DFT (r2SCAN) gives NbWSi2 (Pmmm) (at 3 GPa) an a-axis length of 3.366 angstrom, a b-axis lattice constant of 3.848 angstrom, a unit cell dimension c of 4.548 angstrom, a crystal density of 9.385 g/cm³ and a mean NN distance of 2.556 angstrom.
DFT (PBE) gives MgBi2SnO6 (Cm) (pressurized to 7.5 GPa) an a-axis length of 5.821 angstrom, a b-axis lattice constant of 5.685 angstrom, a unit cell dimension c of 8.042 angstrom, a crystal density of 8.200 g/cm³, a mean NN distance of 2.021 angstrom and a minimum first-shell distance around Bi of 2.158 angstrom.
PBE+U gives Fe5SbO8 (C2) an a-axis length of 10.61 angstrom, a b-axis lattice constant of 6.151 angstrom, a unit cell dimension c of 6.230 angstrom and a lattice angle β of the conventional cell of 123.9 degrees.
DFT (PBEsol) gives BaSrFeBiO6 (F-43m) (pressurized to 2 GPa) (remark: not the ground state) an a-axis length of 8.142 angstrom, a crystal density of 7.207 g/cm³, a mean NN distance of 2.101 angstrom, a minimum first-shell distance around Sr of 2.884 angstrom, a distance from Sr to its farthest first-shell neighbor of 2.884 angstrom and a volume change of -1.343 %.
DFT (PBEsol) predicts that ordered PtGe0.125Si0.875 (Pm) (uniaxially strained by -2% along [001]) has an a-axis length of 5.967 angstrom, a b-axis lattice constant of 3.645 angstrom, a unit cell dimension c of 11.00 angstrom, a crystal density of 12.70 g/cm³, a mean NN distance of 2.416 angstrom and a minimum first-shell distance around Ge of 2.490 angstrom.
DFT (PBE) predicts that Ga2AlBAs4 (Pm) (uniaxially strained by +1.5% along [100]) has an a-axis length of 5.650 angstrom, a b-axis lattice constant of 3.864 angstrom, a unit cell dimension c of 7.779 angstrom, a crystal density of 4.664 g/cm³, a mean NN distance of 2.303 angstrom and a minimum first-shell distance around Al of 2.446 angstrom.
DFT (PBE) gives Sr2Ni6Au3 (R-3c) an a-axis length of 8.112 angstrom and a unit cell dimension c of 20.43 angstrom.
DFT (PBE) predicts that W2TiVO8 (Immm) (-2.4% equibiaxial strain in (001)) (remark: not the ground state) has an a-axis length of 5.622 angstrom, a b-axis lattice constant of 6.487 angstrom, a unit cell dimension c of 6.913 angstrom, a crystal density of 7.831 g/cm³, a mean NN distance of 1.945 angstrom and a minimum first-shell distance around V of 1.933 angstrom.
DFT (PBEsol) gives Na2O (sodium monoxide) (Fm-3m) an a-axis length of 5.529 angstrom, a crystal density of 2.436 g/cm³ and a mean NN distance of 2.394 angstrom. In the lab, Na2O (Fm-3m) shows a = 5.55 Å (295 K) and a density of 2.395 g/cm³.
PBE+D3(BJ) predicts that ordered InSe0.5S0.5 (Cm) has an a-axis length of 16.47 angstrom, a b-axis lattice constant of 3.950 angstrom, a unit cell dimension c of 12.28 angstrom, a crystal density of 5.139 g/cm³, a mean NN distance of 2.572 angstrom and a lattice angle β of the conventional cell of 124.2 degrees.
PBE+D3(BJ) predicts that Mo3ReS8 (Imm2) (at 1 GPa) has an a-axis length of 3.124 angstrom, a b-axis lattice constant of 23.81 angstrom, a unit cell dimension c of 5.433 angstrom, a crystal density of 6.004 g/cm³, a mean NN distance of 2.389 angstrom and a minimum first-shell distance around Re of 2.369 angstrom.
DFT (r2SCAN) predicts that InGa2Al3N6 (Cm) (uniaxially strained by -0.5% along [001]) has an a-axis length of 16.71 angstrom, a b-axis lattice constant of 3.194 angstrom, a unit cell dimension c of 5.167 angstrom, a crystal density of 5.049 g/cm³, a mean NN distance of 1.910 angstrom and a minimum first-shell distance around N of 1.847 angstrom.
DFT (PBEsol) predicts that Ni2GeSi (Pmc21) (+1.5% biaxial strain in the (001) plane) has an a-axis length of 3.475 angstrom, a b-axis lattice constant of 5.709 angstrom, a unit cell dimension c of 5.110 angstrom, a crystal density of 7.146 g/cm³, a mean NN distance of 2.296 angstrom and a minimum first-shell distance around Ni of 2.271 angstrom.
DFT (PBE) gives BaMnSb2 (I4/mmm) (+1% equibiaxial strain in (001)) an a-axis length of 4.504 angstrom, a unit cell dimension c of 24.34 angstrom, a crystal density of 5.864 g/cm³, a mean NN distance of 3.063 angstrom, a minimum first-shell distance around Sb of 2.742 angstrom and a distance from Sb to its farthest first-shell neighbor of 3.185 angstrom. In experiments on unstrained BaMnSb2 (I4/mmm), a = 4.53, c = 24.34 Å (diffraction).
DFT (PBEsol) gives CuPt-type In0.5Ga0.5P (pressurized to 1 GPa) an a-axis length of 3.980 angstrom, a unit cell dimension c of 19.60 angstrom, a crystal density of 4.566 g/cm³ and a mean NN distance of 2.392 angstrom.
DFT (PBEsol) gives Co2NiAgAl4 (Pmmm) (uniaxially strained by -1% along [100]) an a-axis length of 2.848 angstrom, a b-axis lattice constant of 5.781 angstrom, a unit cell dimension c of 6.072 angstrom, a crystal density of 6.516 g/cm³, a mean NN distance of 2.477 angstrom and a minimum first-shell distance around Al of 2.417 angstrom.